Relaxed structures from a DFT study of Bi on Te's site in As2Te3 (C2/m)

They can include metastable forms and reference structures, such as a clean host or a free molecule. Learned potentials proposed many of the starting structures, and made any amorphous part.

A periodic cell (As20BiTe29, charge -1), relaxed in r2SCAN+rVV10:
50
Lattice="-0.8559 0 9.9521 7.3066 -10.0542 0.0239 7.3066 10.0542 0.0239" pbc="T T T"
Te 5.437 -6.001 0.397
Te 5.34 -1.978 0.367
Te 12.781 0.002 0.423
Te 5.34 1.978 0.367
Te 5.438 6.003 0.396
As 2.743 -1.954 1.299
As 2.741 1.951 1.299
As 10.228 0 1.404
As 10.241 -4.022 1.475
As 10.238 4.026 1.474
Te 7.47 -8.017 2.731
Te 7.508 -3.996 2.749
Te 7.512 -0.001 2.72
Te 7.507 3.996 2.744
Te 7.469 8.023 2.729
Te 10.978 -1.983 3.417
Te 3.638 -0.001 3.356
Te 10.975 1.985 3.416
Te 3.671 -4.082 3.472
Te 3.677 4.08 3.474
As 8.52 -5.991 4.244
As 8.5 -1.993 4.236
As 1.17 -0.001 4.158
As 8.496 1.993 4.234
As 8.516 5.99 4.242
As 5.193 -5.966 5.724
As 5.295 -1.967 5.735
As 5.294 1.969 5.735
As 5.188 5.967 5.719
As 12.627 0.002 5.814
Te 2.805 -1.999 6.592
Te 2.804 2 6.595
Te 10.072 -3.989 6.674
Te 10.159 0.001 6.658
Te 10.074 3.991 6.672
Te 6.309 -7.99 7.209
Te 6.264 -3.993 7.213
Te 6.324 0.001 7.22
Te 6.264 3.995 7.209
Te 6.309 7.989 7.203
As 3.481 0.002 8.508
As 3.609 -3.958 8.611
As 10.948 -2.038 8.597
As 10.946 2.042 8.597
As 3.611 3.959 8.611
Bi 0.856 0 9.513
Te 8.364 -6.026 9.645
Te 8.417 -2.028 9.637
Te 8.416 2.027 9.637
Te 8.361 6.028 9.642

A periodic cell (As20BiTe29, charge +1), relaxed in r2SCAN+rVV10 with forces of up to 0.13 eV/Å left:
50
Lattice="-0.8559 0 9.9521 7.3066 -10.0542 0.0239 7.3066 10.0542 0.0239" pbc="T T T"
Te 5.286 -6.063 0.276
Te 12.662 0.101 0.344
Te 5.377 -2.05 0.377
Te 5.497 1.962 0.45
Te 5.417 6.082 0.418
As 10.098 0.018 1.337
As 10.058 3.958 1.338
As 10.23 -3.927 1.542
As 2.904 -2.14 1.463
As 3.047 1.875 1.704
Te 7.394 -0.013 2.741
Te 7.357 4.029 2.743
Te 7.597 -8.049 2.825
Te 7.456 -4.039 2.769
Te 7.404 8.083 2.79
Te 3.54 -3.979 3.305
Te 10.881 -2.02 3.334
Te 10.864 2.046 3.286
Te 3.689 -0.055 3.522
Te 3.694 4.133 3.567
As 8.413 2.004 4.229
As 8.36 6.001 4.244
As 8.507 -5.941 4.316
As 8.397 -1.985 4.255
As 1.154 -0.064 4.297
As 5.245 -5.957 5.696
As 12.579 -0.04 5.722
As 5.602 1.978 5.815
As 5.31 5.972 5.827
As 5.406 -1.992 5.86
Te 10.064 -0.027 6.446
Te 10.056 4.088 6.461
Te 2.866 -1.924 6.597
Te 3.078 2.021 6.555
Te 10.138 -4.049 6.703
Te 6.248 -8.046 7.11
Te 6.267 -4.064 7.311
Te 6.5 -0.048 7.316
Te 6.434 4.045 7.332
Te 6.29 8.073 7.263
As 3.528 -3.972 8.547
As 3.521 0.084 8.536
As 10.874 1.988 8.542
As 10.89 -2.115 8.58
As 3.632 3.857 8.641
Te 8.332 -6.438 9.499
Bi 0.852 0.564 9.48
Te 8.311 1.998 9.522
Te 8.357 -2.107 9.607
Te 8.304 6.161 9.58

A periodic cell (As20BiTe29, atomic moments summing to 0.7 μB), relaxed in r2SCAN+rVV10:
50
Lattice="-0.8559 0 9.9521 7.3066 -10.0542 0.0239 7.3066 10.0542 0.0239" pbc="T T T"
Te 5.387 -6.046 0.389
Te 5.395 -2.021 0.379
Te 12.715 0.03 0.384
Te 5.371 2.009 0.372
Te 5.426 6.07 0.363
As 2.768 1.973 1.307
As 10.213 -4 1.447
As 2.838 -2.02 1.362
As 10.178 0.009 1.385
As 10.147 4.022 1.419
Te 7.486 -4.019 2.741
Te 7.457 -0.004 2.708
Te 7.409 4.021 2.706
Te 7.501 -8.029 2.771
Te 7.477 8.058 2.754
Te 10.942 -1.968 3.373
Te 3.698 -0.006 3.403
Te 10.896 2.026 3.388
Te 3.584 -4.086 3.461
Te 3.697 4.09 3.494
As 8.474 -1.996 4.212
As 1.225 0.002 4.205
As 8.409 2.007 4.2
As 8.409 5.99 4.242
As 8.517 -5.975 4.263
As 5.285 -1.963 5.742
As 5.271 1.959 5.736
As 5.139 5.948 5.669
As 5.287 -6 5.768
As 12.583 0.023 5.782
Te 2.81 -1.986 6.629
Te 10.102 0.033 6.598
Te 2.795 1.985 6.644
Te 10.106 4.03 6.595
Te 10.023 -4.003 6.654
Te 6.281 -3.993 7.24
Te 6.334 -0.003 7.21
Te 6.25 4.02 7.181
Te 6.246 8.011 7.155
Te 6.286 -8.038 7.273
As 3.507 -0.003 8.545
As 3.62 -3.979 8.583
As 10.912 -2.028 8.555
As 10.872 2.043 8.572
As 3.623 3.962 8.592
Te 8.363 -6.052 9.649
Te 8.379 -2.039 9.632
Bi 0.888 -0.029 9.585
Te 8.338 2.036 9.598
Te 8.359 6.071 9.623

A periodic cell (As20BiTe29, charge -1), relaxed in r2SCAN+rVV10:
50
Lattice="-0.8559 0 9.9521 7.3066 -10.0542 0.0239 7.3066 10.0542 0.0239" pbc="T T T"
Te 5.359 -6.022 0.336
Te 5.36 6.021 0.34
Te 5.387 -2.004 0.359
Te 12.69 0 0.375
Te 5.382 1.997 0.36
As 10.133 -4.045 1.371
As 10.177 0.003 1.433
As 10.124 4.049 1.355
As 2.978 -1.913 1.567
As 2.959 1.914 1.551
Te 7.468 -4.035 2.75
Te 7.461 4.038 2.737
Te 7.502 -8.081 2.793
Te 7.479 -0.005 2.764
Te 7.506 8.08 2.792
Te 3.653 -4.047 3.367
Te 10.985 -2.012 3.373
Te 10.973 2.01 3.372
Te 3.656 4.036 3.369
Bi 3.802 0.005 3.479
As 8.481 -6.048 4.228
As 8.523 -2.035 4.227
As 8.508 2.031 4.217
As 8.478 6.041 4.225
As 1.153 -0.002 4.342
As 5.296 -6.03 5.767
As 5.259 -1.993 5.751
As 12.638 0.001 5.805
As 5.266 2.005 5.763
As 5.286 6.027 5.766
Te 10.107 -4.002 6.563
Te 2.767 -2.009 6.552
Te 10.146 -0.003 6.583
Te 2.771 2.005 6.557
Te 10.115 3.998 6.56
Te 6.29 -4.009 7.224
Te 6.297 0 7.232
Te 6.292 4.016 7.237
Te 6.306 -8.039 7.287
Te 6.302 8.033 7.275
As 3.518 -4.016 8.582
As 10.871 -2.004 8.566
As 3.534 0.002 8.572
As 10.874 2.006 8.565
As 3.52 4.016 8.593
Te 8.337 -6.01 9.602
Te 8.35 -1.995 9.593
Te 8.35 1.984 9.587
Te 8.334 6.006 9.591
Te 1.063 -0.004 9.663

A periodic cell (As20BiTe29, charge +1), relaxed in r2SCAN+rVV10 with forces of up to 0.11 eV/Å left:
50
Lattice="-0.8559 0 9.9521 7.3066 -10.0542 0.0239 7.3066 10.0542 0.0239" pbc="T T T"
Te 5.404 -5.995 0.338
Te 5.442 -2.01 0.384
Te 12.723 -0.012 0.373
Te 5.332 1.995 0.383
Te 5.431 6.042 0.376
As 2.733 1.907 1.158
As 10.219 -4.017 1.375
As 2.933 -1.981 1.363
As 10.203 -0.014 1.483
As 10.203 4.01 1.476
Te 7.315 -8.056 2.668
Te 7.479 -4.061 2.767
Te 7.504 -0.017 2.81
Te 7.508 4.04 2.799
Te 7.451 8.067 2.77
Te 3.676 -3.963 3.397
Te 10.989 -2.033 3.408
Te 10.997 2.011 3.432
Te 3.594 3.701 3.45
Bi 3.638 0.365 3.517
As 8.365 -6.132 4.194
As 0.946 0.066 4.248
As 8.52 -2.051 4.271
As 8.503 2.016 4.267
As 8.503 6.075 4.265
As 5.191 -6.048 5.731
As 5.309 -1.984 5.713
As 12.55 0.013 5.784
As 5.344 2.001 5.823
As 5.322 6.017 5.754
Te 2.832 -1.919 6.502
Te 10.16 -4.065 6.567
Te 10.073 -0.015 6.683
Te 2.841 2.005 6.674
Te 10.038 4.043 6.677
Te 6.229 -8.03 7.237
Te 6.265 -4.045 7.187
Te 6.264 8.057 7.234
Te 6.321 -0.038 7.293
Te 6.325 4.072 7.315
As 3.64 -0.008 8.498
As 3.622 -4.037 8.573
As 10.944 -2.008 8.576
As 10.878 2.006 8.616
As 3.613 4.026 8.552
Te 1.056 -0.084 9.447
Te 8.352 -5.935 9.5
Te 8.408 -2.043 9.696
Te 8.36 2.016 9.695
Te 8.413 6.059 9.7

A periodic cell (As20BiTe29, atomic moments summing to 0.7 μB), relaxed in r2SCAN+rVV10 with forces of up to 0.10 eV/Å left:
50
Lattice="-0.8559 0 9.9521 7.3066 -10.0542 0.0239 7.3066 10.0542 0.0239" pbc="T T T"
Te 5.406 -6.032 0.364
Te 5.397 -2.011 0.362
Te 12.705 0 0.396
Te 5.396 2.013 0.367
Te 5.402 6.032 0.363
As 10.197 -4.02 1.432
As 2.895 -1.985 1.406
As 10.176 -0.001 1.426
As 2.895 1.985 1.414
As 10.202 4.02 1.434
Te 7.464 0.002 2.745
Te 7.485 -8.079 2.793
Te 7.472 -4.043 2.753
Te 7.476 4.042 2.756
Te 7.485 8.079 2.794
Te 3.662 -4 3.389
Te 10.956 -2.005 3.413
Te 10.962 2.001 3.412
Te 3.658 4.001 3.387
Bi 3.809 0 3.462
As 8.48 -6.051 4.237
As 8.472 -2.022 4.231
As 8.478 2.021 4.233
As 8.485 6.05 4.237
As 1.148 -0.002 4.32
As 5.192 -1.947 5.705
As 5.197 1.952 5.71
As 5.26 -6.04 5.756
As 12.632 -0.001 5.807
As 5.262 6.043 5.756
Te 10.086 -4.007 6.614
Te 2.739 -1.994 6.595
Te 10.132 -0.001 6.616
Te 2.743 1.997 6.594
Te 10.084 4.006 6.614
Te 6.245 -4.019 7.17
Te 6.267 -0.001 7.212
Te 6.249 4.023 7.173
Te 6.295 -8.039 7.268
Te 6.294 8.038 7.273
As 3.588 -4.026 8.555
As 10.902 -2.002 8.588
As 3.583 0.003 8.572
As 10.904 2.002 8.588
As 3.585 4.025 8.559
Te 8.377 -6.01 9.632
Te 8.373 -2.018 9.628
Te 1.056 0.001 9.62
Te 8.376 2.018 9.631
Te 8.378 6.007 9.636

A periodic cell (As20BiTe29, charge -1), relaxed in r2SCAN+rVV10 with forces of up to 0.13 eV/Å left:
50
Lattice="-0.8559 0 9.9521 7.3066 -10.0542 0.0239 7.3066 10.0542 0.0239" pbc="T T T"
Te 5.381 -6.009 0.369
Te 5.377 -2.011 0.386
Te 12.641 -0.002 0.395
Te 5.376 2.011 0.386
Te 5.382 6.009 0.369
As 2.795 -1.914 1.319
As 2.793 1.911 1.316
As 10.098 -0.001 1.399
As 10.206 -4.136 1.51
As 10.206 4.132 1.513
Te 7.371 -8.044 2.737
Te 7.41 -0.001 2.748
Te 7.374 8.041 2.738
Te 7.457 -4.084 2.751
Te 7.459 4.083 2.751
Te 3.632 -3.985 3.364
Te 10.913 -2.022 3.412
Te 3.546 -0.002 3.381
Te 10.911 2.018 3.413
Te 3.633 3.984 3.365
As 8.478 -6.1 4.237
As 8.421 -2.028 4.201
As 1.052 -0.002 4.163
As 8.419 2.023 4.201
As 8.479 6.096 4.239
As 5.284 -6.062 5.753
As 12.519 -0.001 5.787
As 5.543 2.035 5.85
As 5.284 6.06 5.751
As 5.54 -2.041 5.85
Te 2.998 -1.993 6.505
Te 3.001 1.992 6.503
Te 10.102 -4.026 6.601
Te 10.02 -0.001 6.615
Te 10.101 4.023 6.603
Te 6.251 -8.064 7.244
Te 6.25 8.061 7.246
Te 6.338 -4.096 7.294
Te 6.336 4.091 7.295
Bi 6.562 -0.003 7.511
As 3.544 -4.001 8.485
As 3.545 3.998 8.486
As 10.83 -2.028 8.617
As 3.901 -0.001 8.573
As 10.831 2.025 8.62
Te 1.056 -0.004 9.521
Te 8.352 -6.066 9.57
Te 8.353 6.061 9.571
Te 8.313 -2.052 9.656
Te 8.313 2.049 9.658

A periodic cell (As20BiTe29, charge +1), relaxed in r2SCAN+rVV10 with forces of up to 0.14 eV/Å left:
50
Lattice="-0.8559 0 9.9521 7.3066 -10.0542 0.0239 7.3066 10.0542 0.0239" pbc="T T T"
Te 5.373 -6.015 0.358
Te 5.353 -1.972 0.387
Te 12.546 0 0.395
Te 5.354 1.973 0.388
Te 5.371 6.014 0.359
As 10.143 -4.057 1.405
As 2.852 -2.016 1.425
As 10.117 -0.002 1.435
As 2.852 2.014 1.426
As 10.146 4.053 1.405
Te 7.439 -8.069 2.697
Te 7.439 8.069 2.697
Te 7.488 -4.029 2.784
Te 7.493 4.028 2.782
Te 3.622 -4.039 3.314
Te 11.035 -2.039 3.336
Te 11.038 2.037 3.336
Te 3.619 4.037 3.314
Te 3.594 -0.001 3.404
Te 7.328 -0.001 3.483
As 8.44 -6.089 4.196
As 1.118 -0.001 4.205
As 8.443 6.088 4.196
As 8.7 -2.277 4.422
As 8.703 2.275 4.419
As 5.197 -2.22 5.678
As 5.206 2.218 5.679
As 5.319 -6.067 5.828
As 12.743 -0.001 5.809
As 5.321 6.064 5.831
Bi 6.751 -0.003 6.48
Te 10.237 0.001 6.503
Te 10.101 -4.06 6.592
Te 2.762 -2.024 6.567
Te 2.768 2.024 6.563
Te 10.099 4.059 6.592
Te 6.322 -8.037 7.335
Te 6.267 -4.044 7.299
Te 6.272 4.042 7.302
Te 6.321 8.034 7.337
As 3.484 -0.001 8.514
As 3.578 -3.965 8.628
As 10.809 -2.038 8.565
As 10.809 2.035 8.564
As 3.576 3.963 8.625
Te 8.331 -6.048 9.622
Te 8.307 -1.993 9.579
Te 1.075 -0.001 9.574
Te 8.308 1.991 9.579
Te 8.333 6.042 9.622

A periodic cell (As20BiTe29, charge +3), relaxed in r2SCAN+rVV10:
50
Lattice="-0.8559 0 9.9521 7.3066 -10.0542 0.0239 7.3066 10.0542 0.0239" pbc="T T T"
Te 5.376 -6.081 0.42
Te 12.723 0.081 0.428
Te 5.511 2.101 0.417
Te 5.398 6.103 0.365
Te 5.525 -2.309 0.576
As 10.103 -3.893 1.341
As 2.834 -2.159 1.318
As 10.114 3.979 1.422
As 10.17 0.077 1.465
As 3.015 1.929 1.456
Te 7.421 -0.05 2.643
Te 7.314 4.001 2.582
Te 7.449 8.093 2.634
Te 7.546 -8.025 2.806
Te 7.544 -4.071 2.834
Te 3.722 -0.065 3.292
Te 3.481 -4.095 3.362
Te 10.962 -1.95 3.389
Te 10.795 2.057 3.443
Te 3.814 4.049 3.486
As 8.268 2.001 4.139
As 8.264 6.011 4.109
As 8.489 -1.979 4.245
As 1.248 -0.029 4.179
As 8.534 -6.054 4.321
As 4.862 2.356 5.318
As 5.533 -6.048 5.83
As 12.796 0.029 5.833
As 5.273 6.176 5.752
As 5.655 -1.955 6.134
Te 3.063 -2.192 6.19
Te 2.483 2.114 6.531
Te 10.303 4.018 6.536
Te 10.123 -3.953 6.649
Te 10.293 0.028 6.577
Te 6.193 3.981 6.952
Te 6.386 8.071 7.336
Te 6.375 -8.037 7.396
Te 6.424 -4.111 7.459
As 2.962 -0.116 7.871
As 3.691 -4.202 8.59
As 11.047 -1.872 8.557
Bi 5.707 -0.276 8.633
As 10.92 1.994 8.553
As 3.631 4.203 8.644
Te 8.354 1.977 9.506
Te 8.403 5.968 9.52
Te 8.449 -1.926 9.572
Te 1.01 0.032 9.61
Te 8.408 -6.003 9.69

A periodic cell (As20BiTe29, atomic moments summing to 0.7 μB), relaxed in r2SCAN+rVV10 with forces of up to 0.14 eV/Å left:
50
Lattice="-0.8559 0 9.9521 7.3066 -10.0542 0.0239 7.3066 10.0542 0.0239" pbc="T T T"
Te 5.382 -6.009 0.37
Te 5.379 -1.989 0.394
Te 12.659 0.007 0.363
Te 5.371 2.009 0.394
Te 5.377 6.029 0.366
As 2.791 -1.923 1.329
As 2.789 1.91 1.328
As 10.134 -0.008 1.397
As 10.174 -4.124 1.484
As 10.176 4.107 1.482
Te 7.383 -8.054 2.736
Te 7.452 -4.059 2.735
Te 7.429 -0.006 2.726
Te 7.453 4.048 2.73
Te 7.384 8.04 2.735
Te 3.604 -3.989 3.354
Te 10.913 -2.036 3.398
Te 3.543 -0.016 3.37
Te 10.91 2.024 3.398
Te 3.597 3.962 3.357
As 8.43 -6.074 4.232
As 8.43 -2.02 4.209
As 1.046 -0.004 4.196
As 8.426 2.015 4.208
As 8.434 6.066 4.229
As 5.317 -6.044 5.766
As 5.499 -2.058 5.845
As 12.535 0.003 5.778
As 5.508 2.058 5.845
As 5.316 6.047 5.763
Te 2.975 -1.982 6.535
Te 2.981 2.001 6.526
Te 10.127 -4.051 6.594
Te 10.044 0.01 6.627
Te 10.132 4.067 6.6
Te 6.265 -8.07 7.242
Te 6.265 8.076 7.239
Te 6.34 -4.084 7.309
Te 6.339 4.092 7.308
Bi 6.551 0.008 7.508
As 3.572 -3.997 8.531
As 3.57 4.009 8.527
As 10.843 -2.017 8.597
As 3.844 0.007 8.571
As 10.848 2.028 8.599
Te 1.029 -0.014 9.523
Te 8.342 -6.067 9.59
Te 8.325 -2.05 9.649
Te 8.324 2.026 9.648
Te 8.343 6.045 9.59

A periodic cell (As20BiTe29, charge +2, atomic moments summing to 0.7 μB), relaxed in r2SCAN+rVV10 with forces of up to 0.11 eV/Å left:
50
Lattice="-0.8559 0 9.9521 7.3066 -10.0542 0.0239 7.3066 10.0542 0.0239" pbc="T T T"
Te 5.363 -6.017 0.356
Te 5.362 -1.979 0.373
Te 12.565 0.016 0.394
Te 5.389 1.958 0.361
Te 5.376 5.998 0.366
As 10.128 -4.035 1.373
As 2.824 -2.025 1.402
As 2.888 2.012 1.426
As 10.126 4.053 1.394
As 10.151 0.011 1.477
Te 7.483 -8.042 2.698
Te 7.441 8.075 2.677
Te 7.51 -4.037 2.799
Te 7.52 3.991 2.879
Te 3.62 -4.017 3.297
Te 11.102 2.053 3.325
Te 3.68 4.06 3.284
Te 11.048 -2.03 3.351
Te 3.595 -0.011 3.397
Te 7.352 -0.029 3.502
As 8.503 -6.085 4.206
As 1.116 0.002 4.208
As 8.448 6.105 4.206
As 8.694 -2.27 4.424
As 8.818 2.282 4.518
As 5.077 2.2 5.625
As 5.22 -2.237 5.678
As 5.294 -6.068 5.814
As 12.713 0.002 5.807
As 5.297 6.075 5.794
Bi 6.725 0.027 6.442
Te 10.206 -0.022 6.54
Te 10.099 -4.071 6.622
Te 2.781 -2.025 6.564
Te 2.687 2.017 6.617
Te 10.069 4.066 6.587
Te 6.241 4.007 7.207
Te 6.272 -8.032 7.339
Te 6.272 -4.068 7.309
Te 6.304 8.026 7.323
As 3.461 -0.016 8.496
As 10.841 -2.039 8.595
As 10.783 2.023 8.578
As 3.592 3.965 8.636
As 3.612 -3.949 8.652
Te 8.344 -6.039 9.619
Te 8.309 -1.973 9.599
Te 1.059 0.016 9.574
Te 8.284 1.995 9.614
Te 8.337 6.034 9.606

A periodic cell (As20BiTe29, charge +1), relaxed in r2SCAN+rVV10 with forces of up to 0.10 eV/Å left:
50
Lattice="-0.8559 0 9.9521 7.3066 -10.0542 0.0239 7.3066 10.0542 0.0239" pbc="T T T"
Te 5.363 6.022 0.286
Te 5.378 -5.971 0.423
Te 5.34 -2.057 0.422
Te 12.689 0.069 0.41
Te 5.435 1.933 0.369
As 2.73 -2.005 1.302
As 2.885 1.764 1.33
As 10.191 -4.18 1.378
As 10.186 0.176 1.481
As 10.168 4.162 1.479
Te 7.3 8.05 2.644
Te 7.382 4.006 2.667
Te 7.429 -8.014 2.842
Te 7.479 -0.046 2.805
Te 7.585 -4.127 2.881
Te 3.482 -3.979 3.432
Te 11.09 -1.983 3.449
Te 3.539 -0.069 3.369
Te 10.898 2.072 3.428
Te 3.824 4.014 3.416
As 1.033 -0.052 4.176
As 8.397 2.022 4.233
As 8.286 6.048 4.164
As 8.6 -2.058 4.279
As 8.597 -6.144 4.394
As 4.931 2.326 5.47
As 5.092 6.228 5.649
As 12.557 0.017 5.739
As 5.418 -6.066 5.821
As 5.682 -2.191 5.888
Te 3.129 -2.018 6.477
Te 10.083 0.052 6.639
Te 2.644 2.005 6.61
Te 10.191 4.028 6.583
Te 9.994 -3.998 6.677
Te 6.143 4.059 7.004
Te 6.21 8.101 7.225
Te 6.278 -8.09 7.301
Te 6.422 -4.191 7.447
Bi 6.687 -0.205 7.579
As 3.604 -4.033 8.511
As 3.571 4.051 8.479
As 10.841 -1.873 8.6
As 3.948 -0.125 8.569
As 10.873 2.09 8.604
Te 1.053 -0.04 9.529
Te 8.371 6.014 9.514
Te 8.227 -1.854 9.601
Te 8.379 -6.066 9.657
Te 8.351 2.106 9.673

A periodic cell (As20BiTe29, charge +2, atomic moments summing to 0.6 μB), relaxed in r2SCAN+rVV10 with forces of up to 0.13 eV/Å left:
50
Lattice="-0.8559 0 9.9521 7.3066 -10.0542 0.0239 7.3066 10.0542 0.0239" pbc="T T T"
Te 12.745 0.082 0.346
Te 5.402 1.993 0.346
Te 5.426 6.044 0.294
Te 5.387 -5.997 0.405
Te 5.256 -2.013 0.372
As 10.21 -4.092 1.403
As 2.636 -2.104 1.41
As 10.195 0.128 1.399
As 2.903 1.9 1.45
As 10.15 4.058 1.409
Te 7.369 3.992 2.613
Te 7.5 -0.048 2.654
Te 7.62 -4.072 2.844
Te 7.42 8.056 2.809
Te 7.554 -8.019 2.93
Te 11.05 -1.937 3.334
Te 3.696 -0.066 3.312
Te 3.502 -4.015 3.361
Te 10.87 2.049 3.37
Te 3.822 4.034 3.417
As 8.366 1.999 4.147
As 8.598 -1.995 4.227
As 8.316 5.947 4.203
As 1.269 0.004 4.311
As 8.616 -6.033 4.419
As 4.826 2.307 5.396
As 12.656 0.021 5.719
As 5.196 6.137 5.693
As 5.419 -6.045 5.764
As 5.637 -2.046 6.042
Te 3.051 -2.049 6.464
Te 10.203 4.029 6.511
Te 10.067 -3.961 6.599
Te 10.195 0.048 6.598
Te 2.536 2.042 6.583
Te 6.144 3.983 6.979
Te 6.318 8.084 7.213
Te 6.311 -8.057 7.263
Te 6.377 -4.172 7.418
Bi 6.293 -0.344 8.211
As 11.039 -1.88 8.499
As 3.293 -0.154 8.515
As 10.933 2.071 8.528
As 3.609 -4.057 8.586
As 3.608 4.059 8.607
Te 8.428 -1.958 9.513
Te 8.375 2.071 9.527
Te 8.326 5.991 9.544
Te 0.861 0.008 9.646
Te 8.386 -6.043 9.704

A periodic cell (As40BiTe59, atomic moments summing to 0.7 μB), relaxed in r2SCAN+rVV10:
100
Lattice="-14.6132 0 -0.0479 -6.4507 10.0542 -9.9761 -6.4507 -10.0542 -9.9761" pbc="T T T"
Te -14.741 -0.001 -19.615
As -17.293 0.011 -18.546
Te -19.88 0.015 -17.09
Te -12.555 -1.991 -17.046
Te -12.557 2.014 -17.042
Te -23.636 0.003 -16.654
Te -16.36 -2.019 -16.635
Te -16.364 2.017 -16.631
As -18.79 -1.998 -15.588
As -11.448 0.013 -15.553
As -18.794 2.035 -15.586
As -11.442 -3.98 -15.537
As -11.447 4.013 -15.532
As -15.048 -4.036 -14.363
As -15.025 -0.025 -14.352
As -15.047 4.004 -14.375
As -22.207 -2.06 -14.277
As -22.193 2.014 -14.279
Te -17.487 -4.019 -13.352
Te -17.494 0.009 -13.374
Te -17.484 4.026 -13.355
Te -10.15 -6.018 -13.3
Te -10.064 -1.994 -13.307
Te -10.058 2.005 -13.318
Te -10.152 6.023 -13.306
Te -13.962 -6.036 -12.854
Te -13.959 1.99 -12.861
Te -13.962 6.016 -12.866
Te -21.226 -4.08 -12.829
Te -13.964 -2.022 -12.845
Te -21.227 4.057 -12.839
Bi -21.05 -0.02 -12.677
As -9.248 -8.057 -11.36
As -16.574 -6.055 -11.401
As -9.245 -4.04 -11.366
As -16.598 -2.034 -11.389
As -9.068 -0.018 -11.35
As -16.587 2.008 -11.397
As -9.238 4.01 -11.378
As -16.568 6.035 -11.41
As -9.248 8.032 -11.367
Te -11.794 -8.035 -10.306
Te -19.107 -6.037 -10.315
Te -11.787 -4.004 -10.322
Te -19.122 -2.022 -10.305
Te -11.798 0.008 -10.306
Te -19.116 2.023 -10.316
Te -11.783 4.004 -10.331
Te -19.098 6.043 -10.318
Te -11.792 8.034 -10.308
Te -15.595 -8.042 -9.682
Te -15.605 -4.024 -9.676
Te -15.616 0.001 -9.678
Te -15.596 4.031 -9.684
Te -15.59 8.05 -9.686
Te -8.28 -6.039 -9.629
Te -8.271 -2.012 -9.615
Te -8.262 2.014 -9.622
Te -8.278 6.042 -9.634
As -18.129 -8.055 -8.583
As -10.825 -6.016 -8.569
As -18.129 -4.073 -8.551
As -10.848 -1.964 -8.603
As -18.15 0.018 -8.605
As -10.835 1.998 -8.611
As -18.115 4.108 -8.56
As -10.82 6.037 -8.577
As -18.121 8.089 -8.587
Te -13.423 2.027 -7.153
Te -13.424 -6.005 -7.125
Te -6.11 -4.021 -7.061
Te -13.426 -1.983 -7.134
Te -6.125 0.022 -7.067
Te -6.106 4.058 -7.067
Te -13.427 6.044 -7.131
Te -17.202 -6.03 -6.693
Te -17.215 -2.005 -6.653
Te -17.207 2.01 -6.655
Te -17.191 6.033 -6.688
Te -9.908 -4.011 -6.633
Te -9.924 0.004 -6.63
Te -9.904 4.017 -6.635
As -12.346 -3.994 -5.619
As -5.033 -1.996 -5.571
As -12.364 0.027 -5.622
As -5.026 2.038 -5.577
As -12.347 4.037 -5.634
As -15.875 -4.019 -4.408
As -8.597 -2.026 -4.393
As -15.918 -0.013 -4.431
As -8.597 2.006 -4.388
As -15.872 3.988 -4.395
Te -11.035 -2.005 -3.369
Te -11.035 2.015 -3.366
Te -3.728 0.002 -3.326
Te -14.809 -2.01 -2.917
Te -7.515 -0.007 -2.879
Te -14.808 1.983 -2.906
As -10.116 -0.009 -1.441
Te -12.656 0.001 -0.348

A periodic cell (As40BiTe59, charge +2, atomic moments summing to 0.7 μB), relaxed in r2SCAN+rVV10:
100
Lattice="-14.6132 0 -0.0479 -6.4507 10.0542 -9.9761 -6.4507 -10.0542 -9.9761" pbc="T T T"
Te -14.908 0.007 -19.584
As -17.339 0.015 -18.517
Te -12.674 -2.003 -17.146
Te -12.672 2.038 -17.136
Te -23.807 0 -16.693
Te -16.348 -2.064 -16.603
Te -16.359 2.043 -16.596
Te -20.101 -0.026 -16.431
As -11.626 -4.03 -15.656
As -11.62 0.021 -15.604
As -11.618 4.06 -15.645
As -18.679 -2.206 -15.397
As -18.665 2.239 -15.357
As -22.503 -2.198 -14.508
As -22.484 2.182 -14.511
As -14.964 -0.023 -14.37
As -15.015 4.017 -14.356
As -15.013 -4.07 -14.339
Bi -20.983 -0.005 -13.528
Te -17.466 -4.109 -13.359
Te -10.272 -2.035 -13.382
Te -17.419 -0.008 -13.378
Te -10.276 2.047 -13.412
Te -17.485 4.096 -13.392
Te -10.256 -6.056 -13.34
Te -10.245 6.062 -13.347
Te -21.358 -4.057 -12.926
Te -21.344 4.039 -12.925
Te -13.973 -6.084 -12.819
Te -13.961 -2.054 -12.837
Te -13.965 2.012 -12.835
Te -13.985 6.037 -12.831
As -9.395 -0.026 -11.464
As -9.39 -8.03 -11.404
As -16.574 -6.111 -11.36
As -9.34 -4.056 -11.395
As -16.61 -2.048 -11.409
As -16.619 2.007 -11.413
As -9.334 4.03 -11.395
As -9.386 8.003 -11.414
As -16.578 6.111 -11.343
Te -19.188 -1.997 -10.469
Te -19.201 1.982 -10.47
Te -19.169 -6.041 -10.404
Te -11.809 -0.01 -10.385
Te -19.174 6.046 -10.404
Te -11.891 -8.037 -10.264
Te -11.865 -4.041 -10.301
Te -11.859 4.031 -10.316
Te -11.887 8.029 -10.283
Te -8.37 -6.027 -9.688
Te -8.346 -2.013 -9.719
Te -15.688 0 -9.703
Te -8.352 2.023 -9.7
Te -15.673 4.026 -9.656
Te -8.37 6.028 -9.688
Te -15.658 -8.067 -9.611
Te -15.668 -4.031 -9.646
Te -15.656 8.056 -9.622
As -18.256 -4.019 -8.666
As -18.271 0.008 -8.684
As -18.249 4.043 -8.669
As -18.24 -8.035 -8.621
As -10.901 -6.017 -8.56
As -10.856 -2.027 -8.588
As -10.857 2.06 -8.587
As -10.898 6.035 -8.576
As -18.248 8.069 -8.619
Te -6.252 -3.981 -7.191
Te -13.485 -1.973 -7.203
Te -6.252 0.017 -7.182
Te -13.501 2.001 -7.197
Te -6.255 4.015 -7.197
Te -13.465 6.023 -7.06
Te -13.454 -6.003 -7.032
Te -17.355 -5.942 -6.758
Te -17.356 5.94 -6.764
Te -9.96 -3.978 -6.66
Te -17.35 -1.984 -6.736
Te -17.352 1.982 -6.739
Te -9.977 3.974 -6.662
Te -9.977 -0.001 -6.648
As -5.172 -1.985 -5.672
As -12.436 0.019 -5.678
As -5.174 2.02 -5.676
As -12.407 -3.931 -5.64
As -12.428 3.965 -5.649
As -15.951 -3.971 -4.412
As -8.617 -2.016 -4.373
As -15.997 -0.011 -4.413
As -8.618 1.978 -4.368
As -15.965 3.946 -4.404
Te -3.83 0.001 -3.368
Te -11.051 -1.988 -3.346
Te -11.052 1.99 -3.335
Te -14.908 -1.989 -2.888
Te -14.919 1.967 -2.872
Te -7.548 -0.016 -2.844
As -10.158 0 -1.425
Te -12.733 0.007 -0.38
